DFT results

BeMg₂O₃ (space group Imm2, #44); GGA-PBEsol (remark: without LO-TO splitting); highest phonon wavenumber at q = 0 (without LO–TO splitting) 721 cm⁻¹
ScAgCd₂ (space group Fm3̄m, #225), (111) biaxial strain, ε = -0.8%; HSEsol (remark: without LO-TO splitting); highest phonon wavenumber at q = 0 (without LO–TO splitting) 226 cm⁻¹
NiRhAl₂ (space group Fm3̄m, #225); HSE12s (remark: without LO-TO splitting); highest phonon wavenumber at q = 0 (without LO–TO splitting) 336 cm⁻¹
Pd₃Zn₂Al (space group Cmmm, #65), same cell size and shape as Cu₃Zn₂Al; GGA-PBEsol (remark: without LO-TO splitting); highest phonon wavenumber at q = 0 (without LO–TO splitting) 353 cm⁻¹
InAlB₂P₄ (space group Pmm2, #25); PET-OMat-S (machine-learned potential) (remark: without LO-TO splitting); highest phonon wavenumber at q = 0 (without LO–TO splitting) 639 cm⁻¹
ZnNi2AuN (space group P4/mmm), on the lattice of MgNi2AuN; PET-OMat-S (machine-learned potential) (remark: without LO-TO splitting); highest phonon wavenumber at q = 0 (without LO–TO splitting) 511 cm⁻¹
MgCdCu2O4 (space group R3m); SevenNet-l3i5 (machine-learned potential) (remark: without LO-TO splitting); highest phonon wavenumber at q = 0 (without LO–TO splitting) 537 cm⁻¹
In₄GaP₃As₂ (space group R3m, #160), +3% uniaxial deformation along [112̄0]; MACE-MPA-0 (machine-learned potential) (remark: without LO-TO splitting); highest phonon wavenumber at q = 0 (without LO–TO splitting) 326 cm⁻¹
Na₂Li₂SnO₄ (space group C2/m, #12); GGA-PBEsol (remark: without LO-TO splitting); highest phonon wavenumber at q = 0 (without LO–TO splitting) 586 cm⁻¹
Ca₄PBiO (space group I4mm, #107); SevenNet-0 (machine-learned potential) (remark: without LO-TO splitting); highest phonon wavenumber at q = 0 (without LO–TO splitting) 302 cm⁻¹
AuAsO₂ (space group P2₁/m, #11), +1.6% biaxial strain in (001), no Poisson relaxation; GGA-PBEsol (remark: without LO-TO splitting); highest phonon wavenumber at q = 0 (without LO–TO splitting) 634 cm⁻¹
Ba₆HfO₈ (space group Fm3̄m, #225); r2SCAN meta-GGA (remark: without LO-TO splitting); highest phonon wavenumber at q = 0 (without LO–TO splitting) 558 cm⁻¹
ZrRhNiCu (space group Pmmm, #47); PET-OMAD-S (machine-learned potential) (remark: without LO-TO splitting); highest phonon wavenumber at q = 0 (without LO–TO splitting) 238 cm⁻¹
Hf₂MgN (space group Cmcm, #63); GGA-PBEsol (remark: without LO-TO splitting); highest phonon wavenumber at q = 0 (without LO–TO splitting) 561 cm⁻¹
Rh₂Zn₄GeSi (space group P6̄m2, #187); MACE-MPA-0 (machine-learned potential) (remark: without LO-TO splitting); highest phonon wavenumber at q = 0 (without LO–TO splitting) 300 cm⁻¹
LaAgMgAl₄ (space group P4/mmm, #123); GGA-PBEsol (remark: without LO-TO splitting); highest phonon wavenumber at q = 0 (without LO–TO splitting) 293 cm⁻¹
HgZn₃STe₃ (space group R3m, #160); SevenNet-l3i5 (machine-learned potential) (remark: without LO-TO splitting); highest phonon wavenumber at q = 0 (without LO–TO splitting) 276 cm⁻¹
K₂Li₂SeTe (space group P4mm, #99), [110] axis strained by +2.4%, remaining dimensions unchanged; GGA-PBEsol (remark: without LO-TO splitting); highest phonon wavenumber at q = 0 (without LO–TO splitting) 343 cm⁻¹
Pb₄Se₂STe (space group Cm, #8), -1% uniaxial deformation along [001]; GGA-PBEsol (remark: without LO-TO splitting); highest phonon wavenumber at q = 0 (without LO–TO splitting) 173 cm⁻¹
AgPbBr₃ (space group Pm, #6), +2.4% biaxial strain in (001), no Poisson relaxation; GGA-PBEsol (remark: without LO-TO splitting); highest phonon wavenumber at q = 0 (without LO–TO splitting) 150 cm⁻¹
wurtzite InSb (space group P6₃mc, #186), +0.75% uniaxial deformation along [0001]; DFT-LDA (remark: without LO-TO splitting); highest phonon wavenumber at q = 0 (without LO–TO splitting) 182 cm⁻¹ [experimental value: unstrained InSb (zinc blende, F-43m): highest zone-centre phonon 180 cm⁻¹ (Raman spectroscopy)]
Al₂B₅N₆P (space group R3m, #160); r2SCAN meta-GGA (remark: without LO-TO splitting); highest phonon wavenumber at q = 0 (without LO–TO splitting) 1201 cm⁻¹
MnInGaTe₄ (space group I4̄, #82); PET-OMat-S (machine-learned potential) (remark: not the ground state; without LO-TO splitting); highest phonon wavenumber at q = 0 (without LO–TO splitting) 194 cm⁻¹
Pd₂AgAu (space group P2/m, #10); r2SCAN meta-GGA (remark: without LO-TO splitting); highest phonon wavenumber at q = 0 (without LO–TO splitting) 197 cm⁻¹